CuCo [P-6m2, #187], (11-20)-oriented surface, 7.5 Å film | vdW-DF-cx (remark: doubtful: it includes the strain energy of another functional's geometry) | E_surf 2.62 J/m²
Al2AgPd4Li [R-3m, #166] | vdW-DF-cx (remark: doubtful: it includes the strain energy of another functional's geometry) | formation energy -0.64 eV atom⁻¹
Mg2SSe [R3m, #160], (11-20)-oriented surface, 18.2 Å film | r²SCAN | ionization potential 6.52 eV
NiSi [Pmmn] | GGA-PBEsol | volume per atom 11.3 Å³ per atom; vs measured: NiSi (Pnma): volume = 12.15 Å³/atom (diffraction)
NbW3 [Fm-3m] | PET-MAD-S 1.6 (machine-learned potential) | Hill-averaged shear modulus GH 101.1 GPa | Young's modulus (Voigt–Reuss–Hill average) 260.0 GPa | maximum zone-centre vibrational frequency of the computational cell 213.5 cm^-1 | ΔE_mix vs. Im-3m Nb and Im-3m W -39.66 meV per atom | ν (Hill average) 0.286 | speed of sound (longitudinal, polycrystalline) 4.551 km/s
wolframite TaInO4 [P2/c, #13], (001)-oriented surface, 10.3 Å film | HSE06@PBE | computed VBM–CBM gap 4.47 eV
SiGeO4 [P21], (100) surface, 4.4 Å film | vdW-DF (remark: doubtful: it includes the strain energy of another functional's geometry) | E_surf 0.61 J/m²
B2 AlRu [Pm-3m, #221] | GGA-PBE | volume per atom 13.6 Å³ per atom; vs measured: volume = 13.39 Å³/atom (diffraction)